Calculated properties

We ran r2SCAN+rVV10 on TaLaO₂F₄ [P2₁/m, monoclinic] and found that its volume per atom is 13.8 Å^3/atom. We ran r2SCAN+rVV10 on indium oxide (In₂O₃) [P-3m1, trigonal] and found that its volume per atom is 12.2 Å^3/atom. Experiment gives In2O3 (R-3c) a volume of 12.61 Å³/atom (diffraction). We ran r2SCAN+U on FeAsO4 [I-4] and found that its volume per atom is 17.8 Å^3/atom. As measured, FeAsO4 (P21/c) has a volume of 12.36 Å³/atom (diffraction). We ran r2SCAN meta-GGA on Ta₂N₃ [P-4m2, tetragonal] and found that its volume per atom is 10.2 Å^3/atom. When PtSrBaNa [P3m1, trigonal] is calculated with r2SCAN meta-GGA, the volume per atom is 43.1 Å^3/atom. We ran r2SCAN meta-GGA on SnPt₄PdP [P4/mmm, tetragonal] and found that its volume per atom is 15.8 Å^3/atom. When Zr₄RbN₅ [P6₃mc, hexagonal] is calculated with r2SCAN+rVV10, the volume per atom is 13.6 Å^3/atom. When ScNbO4 [P-421m] is calculated with r2SCAN meta-GGA, the volume per atom is 11.9 Å^3/atom. When ScRe [P4/nmm] is calculated with GGA-PBE, the volume per atom is 19.5 Å^3/atom. When Fe₃AsP₂ [P2₁/c, monoclinic] is calculated with r2SCAN meta-GGA, the volume per atom is 12.2 Å^3/atom. When Ir₂CoLuB₂ [Cmmm, orthorhombic] is calculated with r2SCAN meta-GGA, the volume per atom is 12.2 Å^3/atom. When MoTcP [Pnma] is calculated with r2SCAN meta-GGA, the volume per atom is 13.8 Å^3/atom. We ran r2SCAN meta-GGA on CaBaSi [Pnma, orthorhombic] and found that its volume per atom is 33.1 Å^3/atom. When Sr2Rh5B4 [Fmmm] is calculated with r2SCAN meta-GGA, the volume per atom is 14.3 Å^3/atom. Experimentally, Sr2Rh5B4 (Fmmm) has a volume of 14.64 Å³/atom (diffraction). When Si₃As₂I₃ [P312, trigonal] is calculated with HSE06+D3, the volume per atom is 31.8 Å^3/atom. When PtK₂As₂ [Cmcm, orthorhombic] is calculated with r2SCAN meta-GGA, the volume per atom is 28.1 Å^3/atom. We ran r2SCAN meta-GGA on Ti₂AlNaO₆ [P-3, trigonal] and found that its volume per atom is 10.8 Å^3/atom. We ran r2SCAN meta-GGA on Zn₄Cu₅Ni₂ [C2/m, monoclinic] and found that its volume per atom is 11.9 Å^3/atom. When ZrScTe₆ [Pm, monoclinic] is calculated with GGA-PBE, the volume per atom is 31.4 Å^3/atom. We ran r2SCAN meta-GGA on AlRuTh [P-62m, hexagonal] and found that its volume per atom is 20.2 Å^3/atom. We ran r2SCAN+rVV10 on Hf2N2Te [I4/mmm] and found that its volume per atom is 16.9 Å^3/atom. We ran r2SCAN meta-GGA on Ni₃₁Ge₆Si₆ [P3, trigonal] and found that its volume per atom is 11.0 Å^3/atom. We ran r2SCAN+rVV10 on SrCaPt [F-43m] and found that its volume per atom is 30.0 Å^3/atom. When rock-salt KBr [Fm-3m] is calculated with r2SCAN+rVV10, the volume per atom is 35.0 Å^3/atom. Measurements on KBr (Fm-3m) find a volume of 35.94 Å³/atom (diffraction).